Compound, Space group, Case, Method, Result, observed
ordered Sr0.75Ca0.25O, "Pm-3m, No. 221", -, DFT (r2SCAN), formation enthalpy -3.0 eV per atom, -
Li2Si2O5, "Pbcn, No. 60", -, DFT (r2SCAN), atomic volume 11 A^3/atom, volume = 11.06 Å³/atom (diffraction)
Be4V2O9, "P-4, No. 81", -, DFT (r2SCAN), formation enthalpy -2.6 eV per atom, -
HfZrCu, "Fmmm, No. 69", (001)-oriented surface, DFT (r2SCAN), γ_surf 1.9 J/m2, -
YB2C2, "I4/mcm, No. 140", (105)-oriented surface, DFT (r2SCAN), γ_surf 1.9 J/m2, -
BaPdS2, "Cmcm, No. 63", -, r2SCAN+rVV10, formation enthalpy -1.4 eV per atom, -
ZnBeO2, "I-42d, No. 122", "temperature: 300, grain: 20", DFT (r2SCAN), lattice thermal conductivity κL in the c direction at room temperature from the phonon BTE with the r2SCAN functional 23.50 W/mK, -
PbTiWO6, "P21/c, No. 14", -, DFT (r2SCAN), shear modulus of elasticity 58 GPa; elastic modulus 149 GPa, -
LiBe2AlS4, "Pmn21, No. 31", -, DFT (r2SCAN), formation enthalpy -1.3 eV per atom, -
CaCr2O4, Fd-3m, temperature: 600, r2SCAN+U, "Γ_4ph/Γ_total of heat-carrying phonons at 600 K (r2SCAN+U, BTE) 5.7 %; Λ50 (r2SCAN+U phonon BTE, 600 K) 20.2 nm", -
iron pyrite (FeS2), -, -, DD-r2SCANH, calculated energy band gap 1.5 eV, -
rock-salt MgS, -, -, DFT (r2SCAN), clamped-ion permittivity ε∞ computed with the r2SCAN functional 4.90, electronic permittivity = 5.11 (rock-salt)